Computed values

Within r²SCAN+rVV10, Co5Al3 (space group Im-3m) is found to have an electronic density of states near the Fermi level (within about 0.2 eV) of 0.248 states/eV per atom, a degree of spin polarisation around EF of 62.00 % and a maximum local spin moment of 2.195 μB.

Within PBEsol, AuPt3 (space group I4/mmm) is found to have a ρ(300 K) of 12.1 μΩ·cm.

Within r²SCAN+D4, Zn₂SiO₄ (space group Cmc2₁) is found to have a me* of 0.30 m0.

BaCdSe₂O₆ (space group R-3) was studied in PBEsol, where its heat of formation equals -1.48 eV per atom.

In2AsSb (space group Cm) was studied in PBEsol, where its cell volume per atom equals 31.3 Å³/atom.

Mg₃Zn₂Te₅ (space group I-4m2) (uniaxially strained by +0.75% along [001]) was studied in r2SCAN, where its εs equals 8.6.

Y2Zr2Ag (space group I4/mmm) was studied in HSE06, where its theoretical bandgap energy equals 0.00 eV.

Within optB88-vdW, KAgC₂ (space group P4/mmm) is found to have a theoretical bandgap energy of 2.35 eV.

In2GaAl2Sb5 (space group R3m) was studied in r2SCAN (remark: doubtful: two programs disagree under PBEsol), where its c-axis lattice thermal conductivity at 300 K equals 9.224 W/(m·K).

W2Co (space group Fmmm) was studied in LDA, where its cell volume per atom equals 13.5 Å³/atom.

RuZn₂Ge (space group P6₃/mmc) was studied in r2SCAN, where its electronic density of states near the Fermi level (within about 0.2 eV) equals 0.471 states/eV per atom.

Ag₂Al₂TeSe₃ (space group C2) was studied in HSE06, where its theoretical bandgap energy equals 2.17 eV.

NaIrS₂ (space group P-3m1) was studied in evGW0@r²SCAN, where its theoretical bandgap energy equals 2.09 eV.

Within PBEsol, Fr₂MoOBr₅ (space group I4mm) (lattice fixed to that of Fr₂MoOCl₅) (remark: without LO-TO splitting) is found to have a highest-frequency Γ mode without LO–TO splitting of 950 cm⁻¹.

Within HSE06, TaGeAs (space group P3₂12) is found to have a longitudinal sound speed in the polycrystalline material of 4.940 km s⁻¹, a polycrystalline shear wave velocity of 2.746 km s⁻¹ and an elastic-constant Debye temperature TD of 359.4 K.

Within HISS, Zn₃GaAlS₆ (space group R3m) is found to have a cell volume per atom of 19.2 Å³/atom.

MgLaNi₂Bi₂ (space group P-3m1) was studied in PBEsol, where its single-crystal elastic constant C33 equals 102.6 GPa, its single-crystal elastic constant C44 equals 29.23 GPa, its isotropic Poisson ratio (VRH) equals 0.338, its longitudinal sound speed in the polycrystalline material equals 3.663 km s⁻¹, its polycrystalline shear wave velocity equals 1.814 km s⁻¹ and its elastic-constant Debye temperature TD equals 219.9 K.

Within r2SCAN, GaAl3BAs5 (space group R3m) (+1.5% biaxial strain in the (0001) plane) is found to have a theoretical smallest direct gap of 0.431 eV.

hexagonal-diamond Ge (biaxial ε∥ = +2.4%, (0001) plane) was studied in MS-PBEl, where its cell volume per atom equals 24.2 Å³/atom. Experimentally, unstrained Ge (Fd-3m) has a volume of 22.64 Å³/atom (298 K, diffraction).

CoTaO₃ (space group R-3) was studied in PBEsol (remark: doubtful: the gap is so narrow that the bands may be inverted), where its harmonic average of the effective mass of holes over crystal directions equals 6.484 m0.

Within SOGGA, BeHg₃TeS₃ (space group R3m) is found to have a heat of formation of -0.27 eV per atom.

MgBiO₃ (space group R-3) (biaxial ε∥ = +1%, (10-10) plane) was studied in HSE06, where its lowest optical-branch frequency at the BZ center (negative for an imaginary mode) equals 97.17 cm⁻¹.

TiMoRu₂ (space group Cmcm) (lattice fixed to that of TiTaRu₂) was studied in HSE06, where its theoretical bandgap energy equals 0.00 eV.

Within SevenNet-0 (machine-learned potential), TiAuIn₂ (space group P4/mmm) (remark: without LO-TO splitting) is found to have a highest-frequency Γ mode without LO–TO splitting of 190 cm⁻¹.